DFT results

Calculations on orthorhombic FeLi2O3 in Cmc2_1 with r²SCAN+U yield a volume of 10.7 Å³/atom. Calculations on Al2Sn2O5 in I4/mmm with r²SCAN+rVV10 yield a volume of 14.1 Å³/atom. Calculations on monoclinic NiBSb2 in P2/m with r²SCAN+rVV10 yield a volume of 17.9 Å³/atom. Calculations on monoclinic MnCoZn2O4 in Pm with r²SCAN+U yield a volume of 12.2 Å³/atom. With r²SCAN+rVV10, we obtain for trigonal IrScBiO6 in P321 a volume of 12.7 Å³/atom. Calculations on orthorhombic Au2CSe in Amm2 with r²SCAN+rVV10 yield a volume of 20.9 Å³/atom. With r2SCAN meta-GGA, we obtain for monoclinic Si2B11P in Cm a volume of 9.6 Å³/atom. Calculations on orthorhombic aluminum phosphate (AlPO4) in Fddd with r²SCAN+rVV10 yield a volume of 20.6 Å³/atom. Experimentally, AlPO4 (P3121) has a volume of 12.86 Å³/atom (diffraction). With r²SCAN+rVV10, we obtain for monoclinic ZrCo2Se3 in C2/m a volume of 21.1 Å³/atom. Calculations on Ba5Zr2P3 in Pc with r2SCAN meta-GGA yield a volume of 40.8 Å³/atom. Calculations on trigonal GaSi3 in P-3 with r2SCAN meta-GGA yield a volume of 20.5 Å³/atom. Calculations on Hf2SnO6 in P-3m1 with r²SCAN+rVV10 yield a volume of 12.2 Å³/atom.